Calculated properties

Compound, Symmetry, Case, Functional, Calculated band gap [eV], measured
ilmenite-type calcium stannate, -, -, PBEsol+D3, 3.18, "band gap = 4.4 eV (powder, optical absorption)"
LuYIr6B2C2, P-6m2, -, RPBE, 0.00, -
zinc-blende gallium nitride, -, -, LDA (VWN), 1.78, "band gap = 3.24 eV (zincblende, 300 K, direct)"
3C-SiC, F-43m, "(110) surface, 10.8 Å film, hydrogen-capped", PBE+D3(BJ), 2.00, "bulk SiC (3C, zincblende, F-43m): band gap = 2.4 eV (298 K)"